Calculated properties

When ZnPb4Se2Te3 (I-4m2) is calculated with HSE06 hybrid DFT, the calculated Eg^dir is 1.052 eV.
When InGa2P2As (I-4m2) (+2.4% biaxial strain in the (001) plane) is calculated with HSE06 hybrid DFT, the calculated Eg^dir is 1.329 eV.
We ran RS-DDH on ScGaN2 (Pmc21) and found that its calculated Eg^dir is 3.758 eV.
We ran PBE0 on Ge3SnC4 (P-6m2) and found that its calculated Eg^dir is 2.148 eV.
We ran GLLB-SC on CuPt-ordered InAlP2 (R3m) (-2% biaxial strain in the (0001) plane) and found that its calculated Eg^dir is 2.636 eV. As measured, Al0.5In0.5P (alloy, F-43m) has a smallest direct gap of 2.69 eV (film, 5 K).
When AgAuCuTaTe4 (P222) is calculated with HISS, the calculated Eg^dir is 2.324 eV and the directionally averaged hole effective mass (harmonic mean) is 0.449 mₑ.
When MoO3-II (P21/m) (under biaxial strain of +1.5% in the (001) plane) is calculated with GLLB-SC, the calculated Eg^dir is 4.608 eV. In experiments on MoO3 (orthorhombic alpha-MoO3, Pnma), the smallest direct gap is 3.2 eV (nanostructure, diffuse reflectance spectroscopy).
We ran AM05 on Cd3Zn3S2Te4 (P3m1) (remark: doubtful: the gap is so narrow that the bands may be crossed or inverted) and found that its calculated Eg^dir is 0.030 eV.